RhNiMg2 (P4/mmm) was studied in PBEsol, where its electronic density of states near the Fermi level (within about 0.2 eV) equals 0.409 states/eV per atom, its ⟨v_F⟩ equals 5.078 10⁵ m/s, its Voigt–Reuss–Hill shear modulus equals 60.81 GPa, its VRH Young's modulus equals 154.8 GPa, its second-order elastic constant C11 equals 203.8 GPa and its second-order elastic constant C12 equals 47.38 GPa. tetragonal Sr2PtH4 (I4/mmm, no. 139) was studied in PBEsol (remark: without LO-TO splitting), where its ω_max(Γ) equals 1994 1/cm. Si5GeSn4 (I-4m2) (at 4 GPa) was studied in PBEsol, where its mean atomic volume equals 24.4 Å^3/atom. Sc2HfCdC (P4/mmm) was studied in r2SCAN, where its electronic density of states near the Fermi level (within about 0.2 eV) equals 0.452 states/eV per atom. monoclinic PbH4O2BrCl (Cm, no. 8) was studied in PBEsol, where its harmonic mean of the directional hole effective masses equals 1.802 mₑ, its Voigt–Reuss–Hill shear modulus equals 2.47 GPa, its VRH Young's modulus equals 6.78 GPa, its polycrystalline Poisson's ratio ν (Hill average) equals 0.371 and its longitudinal wave velocity of the polycrystalline aggregate equals 1.867 km/s. Within MACE-MPA-0 (machine-learned potential), In5GaSb5As (P3m1) is found to have a heat of formation of -0.13 eV/atom. Within WC, AuInAg2 (P4/mmm) (remark: doubtful) is found to have a ⟨v_F⟩ of 9.812 10⁵ m/s. Rb2TeBr4I2 (I4/m) was studied in PBEsol, where its total (electronic + ionic) dielectric constant equals 9.0. tetragonal ZrTe (P4/nmm, no. 129) (+2.4% biaxial strain in the (001) plane, other dimensions held) was studied in optB88-vdW, where its elastic strain energy equals 18.56 meV per atom and its direction-averaged in-plane stress σ_ip (positive for tension) equals 4.468 GPa. Within HSE06, tetragonal W5Fe (P4/mmm, no. 123) is found to have a v_t (polycrystal) of 2.820 km/s and an elastic-constant Debye temperature T_D of 377.1 K. Within r2SCAN, orthorhombic SiS2 (C222_1, no. 20) (remark: without LO-TO splitting) is found to have an ω_max(Γ) of 564 1/cm. When SiS2 (bulk chain structure of edge-sharing tetrahedra, Ibam) is measured, the highest zone-centre phonon is 630 cm⁻¹ (Raman). Within PET-OMat-S (machine-learned potential), anatase-type SnO2 (I4_1/amd, no. 141) is found to have an average κ_L at room temperature of 18.46 W/(m K), a κ_lat ⊥ c at room temperature of 19.29 W/(m K), a κ_ph ∥ c at room temperature of 16.81 W/(m K) and an average κ_L at room temperature (isotopically pure) of 18.89 W/(m K). In experiments on SnO2 (P42/mnm), the thermal conductivity is 0.311 W/(cm K), or 31.1 W/(m K) (ceramic, 315 K, 98 wt% SnO2, bulk density 6.5 g/cm3) and the thermal conductivity is 98 W/(m K) (along c, 300 K). In experiments on SnO2 (rutile, P42/mnm), the thermal conductivity is 55 W/(m K) (in the basal plane). Within r2SCAN, orthorhombic Ti3CoIr2Al6 (Cmmm, no. 65) (at 20 GPa) is found to have an electronic density of states near the Fermi level (within about 0.4 eV) of 0.542 states/eV per atom. RbLi2Sb (Amm2) was studied in CAM-B3LYP, where its calculated lowest direct band-gap energy E_dir equals 3.443 eV. Within PBEsol, antiperovskite La3AlN is found to have a calculated bandgap of 0.00 eV. Within PBEsol, orthorhombic ordered MoSi0.5Ge1.5 (Amm2, no. 38) is found to have a lowest zone-centre optic mode frequency (negative when imaginary) of 146.2 1/cm, an EPC constant λ of 0.108 and an electronic mean free path at room temperature of 20.76 nm. Within HSE06, monoclinic Sc3Hf2ZrP6 (C2/m, no. 12) is found to have a heat of formation of -1.60 eV/atom. tetragonal Ga2AlBSb4 (I-42m, no. 121) was studied in PET-OMAD-S (machine-learned potential), where its lowest zone-centre optic mode frequency (negative when imaginary) equals 65.21 1/cm, its average κ_L at room temperature equals 26.53 W/(m K), its κ_lat ⊥ c at room temperature equals 27.96 W/(m K), its κ_ph ∥ c at room temperature equals 23.66 W/(m K) and its average κ_L at room temperature (isotopically pure) equals 26.98 W/(m K). tetragonal Ba4BiTe2Br (I4/mmm, no. 139) was studied in HSE06, where its calculated bandgap equals 1.10 eV. Within r2SCAN, monoclinic Ga4NP2As (Cm, no. 8) (remark: without LO-TO splitting) is found to have an ω_max(Γ) of 568 1/cm. trigonal Au5Cu (P-3m1, no. 164) was studied in EAM (force field), where its mean atomic volume equals 16.2 Å^3/atom. hexagonal SrZn5 (P6/mmm, no. 191) was studied in LDA (remark: without LO-TO splitting), where its ω_max(Γ) equals 262 1/cm. Within MACE-MPA-0 (machine-learned potential), monoclinic ordered In0.5Ga0.5As (Cm, no. 8) (+1.5% biaxial strain in the (001) plane) is found to have a lowest zone-centre optic mode frequency (negative when imaginary) of 48.36 1/cm. Within HSE06, rhombohedral CdO (R3m, no. 160) is found to have a calculated lowest direct band-gap energy E_dir of 1.067 eV. Measurements on CdO (Fm-3m) find a smallest direct gap of 2.2 eV.